DFT (PBEsol) gives Ti2WB6 (titanium tungsten boride) [R-3m, No. 166] a volume of 8.4 Å³/atom.
optB88-vdW gives CsInZrF6 (cesium indium zirconium fluoride) [C2, No. 5] (remark: doubtful: it relaxed to a cell whose proportions differ from the given one's by over 8%) a volume of 22.9 Å³/atom.
DFT (PBEsol) predicts that V2PdAuS4 (vanadium palladium gold sulfide) [P-3m1, No. 164] has a volume of 15.7 Å³/atom.
PET-OMat-S (machine-learned potential) predicts that Mo3Cu [P2/m] has a volume of 15.0 Å³/atom.
mBEEF predicts that L10 NiPd [P4/mmm, No. 123] (remark: doubtful) has a volume of 13.0 Å³/atom.
r2SCAN meta-GGA predicts that Li2BaMg2Si2 (lithium barium magnesium silicide) [R-3m, No. 166] has a volume of 22.5 Å³/atom. In experiments on it, the volume is 22.52 Å³/atom (293 K, diffraction).
HSE06 hybrid DFT predicts that AgAuO2 (silver gold oxide) [Cmcm, No. 63] has a volume of 16.1 Å³/atom.
DFT-LDA gives CsTlCu2Br3Cl [P1] a volume of 30.1 Å³/atom.
DFT (PBEsol) predicts that RbBaSb [P63/mmc] has a volume of 39.6 Å³/atom.
DFT-LDA gives Sb3GaSe2S2Te2 [Cm, No. 8] a volume of 26.4 Å³/atom.
DFT (PBEsol) predicts that Rb2NaZnF6 [Fm-3m] has a volume of 15.0 Å³/atom.
r²SCAN+rVV10 gives CuInGa4Se8 (copper indium gallium selenide) [P-42m, No. 111] a volume of 24.1 Å³/atom.
MS-PBEl gives LaRu2SiAs [I4mm, No. 107] (under 4 GPa) a volume of 17.5 Å³/atom.
WC predicts that ordered CsK0.5Rb0.5AuP [Pm, No. 6] has a volume of 31.0 Å³/atom.
PET-MAD-S 1.6+D3(BJ) (machine-learned potential) predicts that PbTi2O5 [Pmmn] (at 4.5 GPa) has a volume of 11.5 Å³/atom.
r2SCAN meta-GGA predicts that CdMg2S2Se [R3m, No. 160] has a volume of 24.7 Å³/atom.
HSE06+D3(BJ) gives PtPdSe4 [P-1] a volume of 18.8 Å³/atom.
vdW-DF2 gives zinc-blende cadmium sulphide (under uniaxial strain of -0.75% in the [111] direction) a volume of 27.9 Å³/atom. Measurements on unstrained CdS (F-43m) find a volume of 24.81 Å³/atom (diffraction).
DFT-LDA predicts that intermetallic MgYSn2 [P4/mmm, No. 123] has a volume of 23.2 Å³/atom.
DFT (PBEsol) predicts that ordered In0.8Al0.2P0.8As0.2 [I-4m2, No. 119] (under 1 GPa) has a volume of 24.5 Å³/atom.
r2SCAN meta-GGA predicts that Gd2BiO2 (gadolinium bismuth oxide) [I4/mmm, No. 139] ((001) plane strained biaxially by -1%) has a volume of 20.6 Å³/atom.
r²SCAN+SOC predicts that CsPbTlCl6 (cesium lead thallium chloride) [P312, No. 149] ((11-20) plane strained biaxially by -1%) has a volume of 37.8 Å³/atom.
DFT (PBEsol) predicts that Be3Hg2ZnS6 (beryllium mercury zinc sulfide) [P3m1, No. 156] has a volume of 18.3 Å³/atom.
r2SCAN meta-GGA predicts that Rb5NaSOTe [P4mm, No. 99] has a volume of 42.2 Å³/atom.